tungsten molybdenum oxide WMoO6 (Pc, monoclinic) by r2SCAN, of the electrons alone, at long wavelengths → RI 2.329, birefringence Δn 0.349
intermetallic LiRu2Rh2 (R-3m, rhombohedral) by r2SCAN meta-GGA → ρ 10.15 g/cm^3, formation energy with respect to competing phases 49 meV atom⁻¹, atomization energy per atom 5.05 eV atom⁻¹, electronic density of states at the Fermi level N(EF) 0.68 per eV per atom
NaSbTe2 (R-3m) by HSE06 hybrid DFT → theoretical band gap Eg 1.15 eV; vs expt.: NaSbTe2 (alloy, Fm-3m): band gap 0.47 eV
IrSe2 (Pa-3) by r2SCAN meta-GGA → ΔHf -0.29 eV atom⁻¹
rubidium bismuth fluoride RbBiF4 (Cmc21, orthorhombic) by r2SCAN meta-GGA → conduction-band density of states effective mass 5.41 m_e, minimum directional electron effective mass 0.31 m_e, energy separation to the next conduction band at the CBM 0.14 eV, hole density-of-states effective mass 3.32 m_e, smallest principal effective mass of holes 0.69 m_e, energy separation between the highest and second-highest valence bands at the VBM k-point 0.77 eV
intermetallic Hg3Pb (Cmmm, orthorhombic) by DFT (PBEsol) → ρ 12.89 g/cm^3, electronic density of states at the Fermi level N(EF) 0.43 per eV per atom
lithium calcium chloride LiCaCl3 (C2/c, monoclinic) by r2SCAN meta-GGA → theoretical minimum vertical gap between the valence and conduction bands 6.00 eV
lithium platinum selenide Li2PtSe2 (Cmc21, orthorhombic) by r2SCAN+rVV10 → min. optical phonon freq. 23 cm⁻¹, maximum phonon frequency ω_max at Γ (with NAC) 418 cm⁻¹, total width of the hyperbolic bands 201 cm⁻¹